Computed values

PBEsol predicts that LaCdAg3Si2 in Amm2 (on the lattice of LaCuAg3Si2) has a calculated band gap of 0.0 eV.

AM05 predicts that Co3GeSi in Cmcm (-2.4% biaxial strain parallel to (001), zero out-of-plane strain) has a calculated band gap of 0.0 eV.

PBEsol gives La2Cu2AlInGa4 in Pmm2 (biaxial ε∥ = -1.5%, (100) plane) a calculated band gap of 0.0 eV.

When BeTe (zincblende, F-43m) is measured, the band gap is 2.7 eV. WC gives wurtzite BeTe a calculated band gap of 2.1 eV.

HLE17 gives K2Na3Br5 in C2/m a calculated band gap of 5.6 eV.

HSE06 predicts that Sr2Cu2CdO2Se2 in I4/mmm has a calculated band gap of 1.3 eV.

HSE06 predicts that Ga4NPAs2 in P3m1 (external pressure of 2 GPa) has a calculated band gap of 0.0 eV.

PBEsol predicts that La2Co4MgZn in Amm2 has a calculated band gap of 0.0 eV.

r²SCAN gives SrAg2SnS4 in I222 (-0.8% uniaxial strain parallel to [010]) a calculated band gap of 0.6 eV.

r2SCAN+rVV10 gives Ca2Sc2O5 in C2/m a calculated band gap of 3.8 eV.

HSE06 predicts that Sc3InO6 in R3 (on the lattice of Sc3VO6) has a calculated band gap of 6.0 eV.

HSE06 predicts that Mg2Zn3Se3Te2 in R3m (external pressure of 1 GPa) has a calculated band gap of 1.5 eV.

PBEsol predicts that a sheet of CuCl2 (uniaxial ΔL/L0 = +1.2% along the in-plane direction orthogonal to a shortest lattice vector) (remark: doubtful: the gap is so narrow that the bands may be crossed or inverted) has a calculated band gap of 0.1 eV.

r²SCAN gives MnAl2Ge in Cmcm (biaxial ε∥ = -3%, (010) plane) a calculated band gap of 0.0 eV.

B3PW91 gives Cu2MgGeSe4 in I-4 a calculated band gap of 1.7 eV.

PBEsol predicts that LuVNO in P4/mmm (remark: doubtful: the gap is so narrow that the bands may be crossed or inverted) has a calculated band gap of 0.1 eV.